Calculated properties

formula	symmetry	system	theory	remark	calculated band gap Eg [eV]	experiment
rhombohedral Ni3Pt	No. 166	(10-10)-oriented surface, 5.3 Å thick layer	hybrid DFT (HSE06)	-	0.00	-
monoclinic Sc6SeTe2	No. 12	(010)-oriented surface, 3.8 Å thick layer	hybrid DFT (HSE06)	doubtful	0.22	-
BaSrCu2Si2	-	(11-20) film, about 8 Å thick, with Ca for the outermost Ba	DFT (r2SCAN)	-	0.00	-
trigonal AlGa2In3Sb6	No. 157	-	mBJ	-	0.38	-
GeSeTe	Pmm2	-	vdW-DF3-opt2	-	0.00	-
MgZrPdCu	F-43m	-	hybrid DFT (HSE06)	-	0.00	-
Ir2MgSn2	-	(10-10)-oriented slab, ~12 Å thick, indexed on the ordered crystal's axes, outermost Ir replaced by Ru	DFT (r2SCAN)	-	0.00	-
monoclinic Te6VZr2	No. 12	2D form, 1 ML	HSE06+D3(BJ)	-	0.00	-
hexagonal GeS	No. 186	2D form, 1 ML	HISS	-	3.56	GeS (Pnma): band gap 1.6 eV (nanostructure, 60 layers, absorption edge)
cubic AgBiSr	No. 216	(110)-oriented surface, 5.0 Å thick layer	HISS+SOC	-	0.95	-
Sc8Te	P-62m	(10-10) surface, 14.5 Å film	hybrid DFT (HSE06)	-	0.00	-
triclinic Br3CdCl3RbSb	No. 1	-	hybrid DFT (HSE06)	-	3.95	-
Sc5IrIn4	P4/mmm	(110) surface, 8.9 Å film	hybrid DFT (HSE06)	-	0.00	-
rhombohedral As4CoRh3S4	No. 146	-	PBEsol+DMFT	-	1.09	-
Rh5Zn	-	(101)-oriented slab, ~10 Å thick ({331} of the parent cubic lattice), outermost Rh replaced by Pt	HSE12s	-	0.00	-
MgZn2S2Te	Imm2	(100) surface, 10.0 Å film	hybrid DFT (HSE06)	-	2.54	-